Task: estimate the HSE06 hybrid DFT result for Tl2Po in P3, No. 143.
Answer: calculated width of the largest electronic gap close to E_F 0.244 eV and calculated occupied-unoccupied gap 0.244 eV

Q: What does r2SCAN meta-GGA give for mercury on the gallium site (Hg_Ga) in Cu2Ga2Se3Te in C2, No. 5 (12.5% Hg)?
A: The calculated width of the largest electronic gap close to E_F is 0.515 eV and the calculated occupied-unoccupied gap is 0.000 eV.

Q: What does HSE06+D3(BJ) give for Cl substituting for S (site 3 of 3) in ZrPtS3Se in P3m1 (1 in 12)?
A: The calculated width of the largest electronic gap close to E_F is 0.722 eV and the calculated occupied-unoccupied gap is 0.000 eV.

Task: estimate the DD-r2SCANH result for Cd2Zn2SSe3 in Amm2.
Answer: calculated width of the largest electronic gap close to E_F 2.257 eV and calculated occupied-unoccupied gap 2.257 eV

Q: What does HSE06 hybrid DFT give for Mg substituting for Si in SiO2 in P6322 (25% Mg)?
A: The calculated width of the largest electronic gap close to E_F is 5.330 eV, the calculated occupied-unoccupied gap is 0.000 eV, the total magnetic moment per cell is 2 Bohr magnetons and the maximum site-projected spin moment is 0.503 Bohr magnetons.
Measurements on undoped SiO2 (α-quartz, P3121) find a band gap of 8.9 eV.

Task: estimate the HSE06 hybrid DFT result for K6Pt3Ge2C16N18 in C2/m, No. 12 (middle pair).
Answer: calculated width of the largest electronic gap close to E_F 3.589 eV, calculated occupied-unoccupied gap 3.589 eV and binding energy E_b of the defect pair (negative for attraction) -3.166 eV

Task: estimate the LC-ωPBE result for Al7P6As in R3m, No. 160.
Answer: calculated width of the largest electronic gap close to E_F 6.341 eV and calculated occupied-unoccupied gap 6.341 eV

Task: estimate the HSE06+D3(BJ) result for titanium on the tin site (Ti_Sn) in HfSnS4 in C2/m, No. 12 (1 in 6).
Answer: calculated width of the largest electronic gap close to E_F 1.137 eV and calculated occupied-unoccupied gap 1.137 eV

Task: estimate the HSE06 hybrid DFT result for a neutral missing silver atom (v_Ag) (site 1 of 2) in Cs2Ag2ZrS3Se in P1, No. 1 (36-atom cell).
Answer: calculated width of the largest electronic gap close to E_F 3.013 eV and calculated occupied-unoccupied gap 0.000 eV

Task: estimate the HSE06 hybrid DFT result for a neutral missing oxygen atom (v_O) in alpha-K3NiO2 (24-atom cell).
Answer: calculated width of the largest electronic gap close to E_F 1.802 eV, calculated occupied-unoccupied gap 1.802 eV, total magnetic moment per cell 4 Bohr magnetons and maximum site-projected spin moment 0.934 Bohr magnetons

Q: What does r2SCAN meta-GGA give for Si substituting for P (site 3 of 3) in In3Al2P3Sb2 in Cm (1 in 9)?
A: The calculated width of the largest electronic gap close to E_F is 0.872 eV and the calculated occupied-unoccupied gap is 0.000 eV.

Q: What does GW (G0W0 from HSE06) give for lithium niobate-type MgTiO3?
A: The calculated width of the largest electronic gap close to E_F is 6.122 eV and the calculated occupied-unoccupied gap is 6.122 eV.
Experiment gives MgTiO3 (R-3) a band gap of 3.7 eV (298 K).

Q: What does DD-RSH-CAM give for Al substituting for Ga in NaGaGeO4 in I-4 (1 in 5)?
A: The calculated width of the largest electronic gap close to E_F is 7.928 eV and the calculated occupied-unoccupied gap is 7.928 eV.

Q: What does r2SCAN+rVV10 give for tellurium on the iodine site (Te_I) (site 2 of 4) in MoI3 in Pmmn, No. 59 (1 in 24)?
A: The calculated width of the largest electronic gap close to E_F is 0.634 eV and the calculated occupied-unoccupied gap is 0.634 eV.

Task: estimate the r2SCAN+D3(BJ)-ATM result for a neutral zinc-on-mercury antisite defect (Zn_Hg) in CdHg2ZnTe4 in P-42m, No. 111 (32-atom cell).
Answer: calculated width of the largest electronic gap close to E_F 0.497 eV and calculated occupied-unoccupied gap 0.497 eV

Task: estimate the HISS result for a neutral native sulfur interstitial (S_i) in Na2In2SiS6 in Cc, No. 9 (44-atom cell).
Answer: calculated width of the largest electronic gap close to E_F 3.175 eV and calculated occupied-unoccupied gap 3.175 eV
In the lab, undoped Na2In2SiS6 (monoclinic, Cc) shows a band gap of 3.27 eV.

Q: What does GW (G0W0 from HSE06) give for boron on the aluminum site (B_Al) (site 1 of 3) in GaAl5As6 in C222, No. 21 (1 in 10)?
A: The calculated width of the largest electronic gap close to E_F is 1.873 eV and the calculated occupied-unoccupied gap is 1.873 eV.

Q: What does HSE06 hybrid DFT give for silicon on the phosphorus site (Si_P) (site 1 of 2) in Al2PAs in R3, No. 146 (1 in 8)?
A: The calculated width of the largest electronic gap close to E_F is 0.844 eV and the calculated occupied-unoccupied gap is 0.000 eV.

Task: estimate the WC result for BaCuAsS4 in I-4.
Answer: calculated width of the largest electronic gap close to E_F 1.273 eV and calculated occupied-unoccupied gap 1.273 eV

Q: What does evGW0@r2SCAN give for zinc on the cadmium site (Zn_Cd) in Cd2HgS2Te in I-4m2, No. 119 (1 in 10)?
A: The calculated width of the largest electronic gap close to E_F is 0.761 eV and the calculated occupied-unoccupied gap is 0.761 eV.

Task: estimate the r2SCAN meta-GGA result for manganese on the magnesium site (Mn_Mg) (site 2 of 2) in beta-MgMoO4 (1 in 8).
Answer: calculated width of the largest electronic gap close to E_F 2.137 eV and calculated occupied-unoccupied gap 2.137 eV
In the lab, MgMoO4 (C2/m) shows an optical gap of 4.97 eV (the energy at which the edge's Urbach tails converge, from 100 to 500 K, by optical absorption, on a single crystal).

Task: estimate the HSE06 hybrid DFT result for rocksaline MgMoN2.
Answer: calculated width of the largest electronic gap close to E_F 1.234 eV and calculated occupied-unoccupied gap 1.234 eV

Q: What does MS1 give for manganese on the lithium site (Mn_Li) in alpha-Li2O (1 in 32) (remark: doubtful)?
A: The calculated width of the largest electronic gap close to E_F is 2.809 eV.
Experiment gives undoped Li2O (Fm-3m) a band gap of 8.0 eV.

Task: estimate the HISS result for tellurium on the zinc site (Te_Zn) in ZnGeO3 in Pnma, No. 62 (1 in 8).
Answer: calculated width of the largest electronic gap close to E_F 3.473 eV and calculated occupied-unoccupied gap 3.473 eV